First-principles data

tetragonal K2CuCl4 in P4/mmm, No. 123 by PET-OMat-S+D3(BJ) (machine-learned potential) (remark: not the ground state) → G_Hill 8.86 GPa, Young's modulus (Voigt–Reuss–Hill average) 22.18 GPa, elastic constant C11 31.16 GPa, elastic constant C12 4.57 GPa, elastic constant C13 8.88 GPa, elastic constant C33 27.03 GPa
orthorhombic WMoSe4 in Pmmn, No. 59 by r2SCAN+D3(BJ)-ATM → calculated band-gap energy 1.07 eV [lab value: Mo0.5W0.5Se2 (monolayer, P63/mmc): optical gap 1.63 eV (monolayer, 12 K, photoluminescence)]
Bi2Te3, isolated sheet, biaxially strained in plane by +1% by HSE06@PBE → calculated Eg^dir 1.712 eV
rock-salt YAs in Fm-3m by PBEsol → cell volume per atom 23.7 Å^3/atom [lab value: volume 24.21 Å³/atom (diffraction)]
hexagonal MoN2 in P6_3/mmc, No. 194 by PET-OMAD-S (machine-learned potential) → elastic constant C44 199.5 GPa, ν_VRH 0.256, vL (polycrystal) 8.768 km/s, polycrystalline shear wave velocity 5.021 km/s, Debye temperature from elastic constants 789.8 K
PtSe2, isolated sheet, εyy = +2.4%, other strain components zero, y in-plane and ⊥ shortest lattice vector by GLLB-SC (remark: doubtful) → effective mass of electrons 0.31 m_0
cubic CuO in F-43m, No. 216 by PET-MAD-S 1.6 (machine-learned potential) (remark: without LO-TO splitting) → ω_max(Γ) 297 1/cm [lab value: CuO (monoclinic (tenorite), C2/c): highest zone-centre phonon 625 cm⁻¹ (powder, 300 K, Raman spectroscopy)]
monoclinic HfMoO5 in Pm, No. 6, -1.5% uniaxial deformation along [100] by PET-OMAD-S+D3(BJ) (machine-learned potential) → cell volume per atom 13.1 Å^3/atom